Calculated properties

Task: estimate the r2SCAN+rVV10 result for In3AsSe2I2 (Imm2).
Answer: ΔH$_{f}$ -0.57 eV/atom

Q: What does r2SCAN+rVV10 give for Li3HS (Pm-3m)?
A: The volume is 10.8 Å3/atom.

Q: What does r2SCAN, from the Fermi surface give for SrPtSiN (No. 129)?
A: The mean plasma energy ħω_p is 3.20 eV.

Q: What does DFT-r2SCAN give for ScOF (I41md)?
A: The ΔH$_{f}$ is -3.93 eV/atom.

Q: What does DFT-r2SCAN give for Pt$_{8}$Si (No. 139)?
A: The net magnetic moment μ is 0.00 μ_B/atom.

Task: estimate the DFT-r2SCAN result for VFeSb (No. 216).
Answer: incompressibility 66 GPa

Task: estimate the DFT-r2SCAN result for Os$_{2}$PtBe (No. 216).
Answer: TD-DFT optical penetration depth δ$_{p}$ at λ = 30.4 nm 16.8 nm, TD-DFT optical penetration depth δ$_{p}$ at λ = 58.4 nm 5.4 nm, 30.4 nm reflectivity calculated with time-dependent DFT 1.73 % and 58.4 nm reflectivity calculated with time-dependent DFT 21.1 %

Q: What does r2SCAN+D4 give for uranyl dibromide (No. 139)?
A: The crystal density is 5.34 g/cm^3 and the decomposition energy (negative if stable) is 55 meV/atom.

Task: estimate the r2SCAN+rVV10 result for Cs2Zn3GaSb4 (C222).
Answer: Zn EFG V$_{zz}$ -1.90 10²¹ V/m², asymmetry parameter of the electric field gradient at the zinc site 0.65, highest nuclear quadrupole resonance frequency for ⁶⁷Zn 1.57 MHz and magnitude of C$_{Q}$ for ⁶⁷Zn 5.62 MHz

Q: What does r2SCAN+rVV10 give for Cu2ZnSiTe4 (Pm)?
A: The ΔH$_{f}$ is -0.15 eV/atom.

Task: estimate the DFT-HSE06 result for BiInSe$_{3}$ (No. 166).
Answer: computed E$_{g}$ 0.28 eV
When BiInSe3 (alloy, R-3m) is measured, the band gap is 0.85 eV (film, optical).

Q: What does r2SCAN+D4 give for ScGa2AsO6 (P-3) (remark: without LO-TO splitting)?
A: The ω$_{max}$(Γ) is 758 cm⁻¹.

Task: estimate the DFT-HSE06 result for CsPdTlSb2 (Cmcm).
Answer: computed E$_{g}$ (direct) 0.81 eV

Q: What does DFT-r2SCAN give for YHgTlPb (No. 123)?
A: The net magnetic moment μ is 0.00 μ_B/atom.

Q: What does r2SCAN+U give for LiNi$_{2}$CrO$_{4}$ (No. 139)?
A: The crystal density is 5.64 g/cm^3 and the decomposition energy (negative if stable) is 34 meV/atom.

Q: What does DFT-HSE06 give for Th$_{3}$As$_{4}$ (No. 220)?
A: The computed E$_{g}$ (direct) is 0.78 eV, the crystal density is 9.51 g/cm^3 and the decomposition energy (negative if stable) is -113 meV/atom.
Measurements on it find a band gap of 0.39 eV (experimental value quoted from Schoenes et al.).

Task: estimate the optB86b-vdW result for YTeSe (No. 129).
Answer: computed E$_{g}$ 0.00 eV

Q: What does DFT-r2SCAN give for NaUVO$_{6}$ (No. 63)?
A: The high-frequency dielectric constant ε$_{∞}$ is 3.96.

Q: What does DFT-r2SCAN give for LaAcF$_{6}$ (No. 200)?
A: The net magnetic moment μ is 0.00 μ_B/atom.

Q: What does r2SCAN+rVV10 give for arsenic(III) fluoride (No. 19)?
A: The net magnetic moment μ is 0.00 μ_B/atom.

Task: estimate the r2SCAN+rVV10 result for RbRh$_{2}$H$_{7}$ (No. 65).
Answer: ΔH$_{f}$ -0.13 eV/atom

Task: estimate the DFT-HSE06 result for LiZr$_{3}$O$_{5}$N (No. 156).
Answer: volume 11.4 Å3/atom

Task: estimate the HSE06+D3 result for SrBiTe$_{2}$Br (No. 156).
Answer: computed E$_{g}$ (direct) 2.01 eV, crystal density 6.11 g/cm^3 and decomposition energy (negative if stable) 70 meV/atom

Q: What does DFT-PBEsol give for Hf$_{3}$MoTc$_{2}$Ge$_{3}$ (No. 38)?
A: The net magnetic moment μ is 0.00 μ_B/atom.

Q: What does r2SCAN+rVV10 give for AgZnMoO$_{4}$(OH) (No. 62)?
A: The dn_avg/dP is 13.43 10⁻³ per GPa, the largest stress-optical coefficient is 8.85 per TPa, the highest AO figure of merit for longitudinal acoustic waves is 15.25 10⁻¹⁵ s³/kg and the Brillouin figure (n⁷p²/ρv)_max is 664 10⁻⁹ m² s/kg.

Q: What does DFT-r2SCAN give for scheelite-type KTcO4 (I41/a)?
A: The static relative permittivity is 5.4.

Task: estimate the r2SCAN+rVV10 result for Li2ZnBr4 (Pmn21).
Answer: volume 26.6 Å3/atom
As measured, Li2ZnBr4 (Pnma) has a volume of 24.79 Å³/atom (diffraction).

Q: What does r2SCAN+rVV10 give for PtSnS (R3)?
A: The ΔH$_{f}$ is -0.68 eV/atom.

Q: What does Boltzmann equation in PET-OMat, on a structure that the potential relaxed and DFT didn't give for Ce$_{2}$N$_{2}$Te (No. 139) (temperature: 300)?
A: The relative coherence contribution to the lattice thermal conductivity at 300 K (BTE, machine-learned potential) is 1 %, the MLIP-BTE ratio of four-phonon to total scattering for heat-conducting modes at T = 300 K is 12 % and the phonon mean free path at which the normalized cumulative κ$_{L}$ reaches 0.5 (BTE with an MLFF, T = 300 K) is 22.5 nm.

Task: estimate the r2SCAN, for the best-conducting or the mean polarisation result for MgPtIn2 (Fm-3m).
Answer: energy of the first plasmon for the polarisation of highest conductivity or averaged over polarisations 11.61 eV

Task: estimate the DFT-PBEsol result for scandium orthotantalate (No. 109) (remark: without LO-TO splitting).
Answer: ω$_{max}$(Γ) 831 cm⁻¹

Task: estimate the DFT-HSE06 result for ZnThTeO$_{6}$ (No. 149).
Answer: computed E$_{g}$ 4.87 eV